First-principles data

At the PBEsol level, RbCrS2 [C2/c, No. 15] (keeping the RbCrSe2 lattice) shows a net magnetic moment of 0.00 μB per atom. According to PBEsol, Bi4SSe5 [C2/m] (remark: doubtful: the gap is so narrow that the bands may be crossed or inverted) has a calculated smallest direct gap of 0.252 eV. At the r2SCAN level, Zn2Cd2S2SeTe [Amm2, No. 38] shows a mean electron effective mass of 0.13 electron masses. At the RPA@PBEsol level, NiPt5 [P4/mmm] (remark: doubtful: it includes the strain energy of another functional's geometry) shows a formation energy of -0.05 eV per atom. At the PBEsol level, MnCuCoAl [F-43m, No. 216] (remark: without LO-TO splitting) shows a highest zone-center phonon frequency of 319 cm⁻¹. According to r2SCAN, quaternary Heusler MnRhCoSn has a net magnetic moment of 1.29 μB per atom. In the lab, it shows a saturation moment per atom of 1.208 μB (5 K, SQUID magnetometry). At the HSE06 level, MgCd3Se4 [C2/m, No. 12] (uniaxially strained by +3% along [100], zero transverse strain) shows a mean distance to the nearest neighbour of 2.816 Å, a shortest distance from Cd to its first shell of neighbours of 2.831 Å and a longest distance from Cd to its first shell of neighbours of 2.882 Å. At the MACE-MPA-0 (machine-learned potential) level, Sc2CoIn8 [P4/mmm, No. 123] shows a lowest optical phonon at the zone centre (negative if imaginary) of 48.61 cm⁻¹. At the r2SCAN level, Al3In2P2Sb3 [Cm] shows a mean electron effective mass of 0.11 electron masses. According to PBEsol, Pd5Cu4 [I4/mmm] (+2% biaxial strain in the (100) plane) has a density of states within about 0.2 eV of the Fermi level of 0.807 states/eV per atom, an energy relative to the unstrained cell of 9.042 meV/atom and a mean in-plane stress, positive in tension of 5.416 GPa. At the HSE06 level, MgCdBe2S4 [P3m1] shows an elastic constant C33 of 174.8 GPa, an elastic constant C44 of 16.32 GPa, a Poisson's ratio (Hill average) of 0.338, a longitudinal speed of sound in a polycrystal of 5.824 km/s, a transverse speed of sound in a polycrystal of 2.878 km/s and an elastic Debye temperature of 361.3 K. At the SevenNet-0 (machine-learned potential) level, MnFe3Se4 [P-42m, No. 111] shows a formation energy of -0.19 eV per atom. According to rVV10, C4H16Cl6N2Pt [Immm, No. 71] has a volume of 13.2 Å³ per atom. According to PBEsol, HfZr5C6 [C2/m, No. 12] ((100) plane strained biaxially by +2.25%) has a volume of 13.0 Å³ per atom. According to PBEsol, Sr4Mg4SnPb3 [Pm, No. 6] has a volume of 29.5 Å³ per atom. At the PBEsol level, VFeAs2 [Pmc21] shows a formation energy of -0.39 eV per atom. According to PET-OMat-S (machine-learned potential), BaCu2BiSb [Pmmn, No. 59] has a formation energy of -0.41 eV per atom. According to PET-OMat-S (machine-learned potential), HfGe2 [I4/mmm] has a volume of 18.1 Å³ per atom. Experiment gives HfGe2 (Cmcm) a volume of 18.03 Å³/atom (diffraction). At the r2SCAN level, Sr3Mg4La [P4/mmm, No. 123] (keeping the Ba3Mg4La lattice) shows a density of states within about 0.2 eV of the Fermi level of 1.053 states/eV per atom. According to PBEsol, K2Li2HfSe4 [C2/m, No. 12] has a volume of 23.5 Å³ per atom. At the optB88-vdW level, Mg3Y3RhCuZn [P-62c] (+1.12% shear strain between [1-100] and [11-20]) shows a density of states within about 0.4 eV of the Fermi level of 0.727 states/eV per atom. According to r2SCAN, BaIn [P-1, No. 2] has a volume of 38.5 Å³ per atom. According to TPSS, Bi2RuCoO6 [C2/m, No. 12] has a net magnetic moment of 0.20 μB per atom. According to HSE06, MnRhNiAl [Pmmm, No. 47] (remark: doubtful: it relaxed to a cell whose proportions differ from the given one's by over 8%) has a net magnetic moment of 1.28 μB per atom. According to PET-OMat-S (machine-learned potential), PdNi3Au3In3 [P3m1, No. 156] ((0001) plane strained biaxially by -1.6%) has a volume of 17.5 Å³ per atom. According to HSE06, Si2CP4 [Aea2, No. 41] ([010], [100] shear strain component = +5.4%) has a mean distance to the nearest neighbour of 1.988 Å, a shortest distance from C to its first shell of neighbours of 1.625 Å and a longest distance from C to its first shell of neighbours of 1.628 Å. At the evGW0@r2SCAN level, SiN [Pnnm] shows a calculated band gap of 3.33 eV. According to CHGNet 0.3.0 (machine-learned potential), Ba3ScMn2O9 [P-3m1, No. 164] (remark: not the ground state) has a shear modulus (Hill average) of 57.66 GPa, a Young's modulus (Hill average) of 148.4 GPa, an elastic constant C11 of 193.9 GPa, an elastic constant C12 of 78.36 GPa, an elastic constant C13 of 74.71 GPa and an elastic constant C33 of 201.4 GPa. According to LDA, KBiSTe [P21/m] (remark: doubtful: a label or description may not fit the structure that was computed) has a calculated band gap of 1.13 eV. According to MGGAC, CoPTe [P213, No. 198] has a hole mass (harmonic mean over directions) of 0.349 m_e. At the vdW-DF-cx level, SnTe3 [P4/nmm, No. 129] (initially P21/m) shows a volume of 31.3 Å³ per atom. According to PET-OMat-S (machine-learned potential), Mg3Cu4Ga [I4/mmm, No. 139] (remark: without LO-TO splitting) has a highest zone-center phonon frequency of 289 cm⁻¹.